First-principles data

Sr2BeN2 (I4/mmm) by r2SCAN+D4 → lowest optical phonon at the zone centre (negative if imaginary) 109.8 cm⁻¹, mean electronic relative permittivity 5.032, long-wavelength refractive index (mean over directions) 2.243
In3NSb2 (I-4m2) by r2SCAN meta-GGA → energy of formation 0.11 eV per atom
HfAlB4 (P6/mmm), (1+1) SL by optB86b-vdW → resistivity times mean free path, ρλ (along c) 13.73 10⁻¹⁶ Ω m²
LaRh2SiAs (I4mm) by GGA-PBEsol → bulk modulus 143 GPa
Fr2CuAgO4 (Amm2), +2% axial strain in the [100] direction by GGA-PBEsol (remark: without LO-TO splitting) → top optical phonon 610 cm⁻¹
YNiHgGe2 (I-4m2) by GGA-PBEsol → lowest optical phonon at the zone centre (negative if imaginary) 26.39 cm⁻¹
LaLuCu2O2Se2 (P4mm) by MACE-MPA-0+D3(BJ) (machine-learned potential) → volume 16.4 Å³ per atom
NiAuIn4 (P4/mmm) by GGA-PBEsol (remark: without LO-TO splitting) → top optical phonon 187 cm⁻¹
YRuSi (P-6m2) by r2SCAN meta-GGA → energy of formation -0.70 eV per atom
Ba2AlSbO6 (Fm-3m) by GGA-PBEsol (remark: without LO-TO splitting) → top optical phonon 714 cm⁻¹
Hf10ZnCd (I4/mmm) by optB88-vdW → density of states within about 0.4 eV of the Fermi level 1.157 states/eV per atom
Ca2LaSc (P4mm) by HSE06 hybrid DFT → bulk modulus 24 GPa
Ga5AlN2P4 (P3m1), on the lattice of Ga5AlN2As4 by PET-OMat-S (machine-learned potential) (remark: without LO-TO splitting) → top optical phonon 538 cm⁻¹
Ba2InAuAs2 (P-6m2) by r2SCAN+SOC → volume 29.7 Å³ per atom
Sr2Mg2SeS3 (Pmm2) by WC → hole mass (harmonic mean over directions) 0.552 m_e
eta-AuSn4 (Ccce), +1.6% biaxial strain parallel to (001) by r2SCAN+D3(BJ) → volume 25.4 Å³ per atom [measured: unstrained AuSn4 (Aea2): volume = 24.84 Å³/atom (diffraction)]
Mg2Cd2HgTe5 (R3m) by PBEsol+U → calculated band gap 0.46 eV
Ca6HfSe5S3 (Fmm2) by MACE-MPA-0 (machine-learned potential) → shear modulus (Hill average) 30.00 GPa, Young's modulus (Hill average) 73.88 GPa, highest zone-centre vibration of the computed cell 260.4 cm⁻¹, energy of mixing from Ca6HfS8 and Ca6HfSe8 in the Fm-3m structure 3.886 meV/atom, Poisson's ratio (Hill average) 0.231, longitudinal speed of sound in a polycrystal 4.764 km/s
CaZnOS (P63mc) by GGA-PBEsol (remark: without LO-TO splitting) → top optical phonon 605 cm⁻¹
GaAlNAs (P3m1), pressure: 3 GPa by TM → volume 15.9 Å³ per atom
Fr6O2IBr (P-6m2) by r2SCAN+D3(BJ)-ATM → mean electron mass 0.28 electron masses
Sr2OTe (P4/nmm), on the lattice of Ba2OTe by HSE06 hybrid DFT → calculated band gap 2.87 eV
CsPbBr3 (cesium lead tribromide) (Cmcm) by DFT-LDA (remark: doubtful: it relaxed to a cell whose proportions differ from the given one's by over 8%) → energy of formation -1.60 eV per atom
Mg3BN3 (magnesium boron nitride) (P4/mmm), +2.4% strain along [110], no Poisson relaxation by rSCAN → energy relative to the unstrained cell 3.383 meV/atom, uniaxial stress, positive in tension 4.400 GPa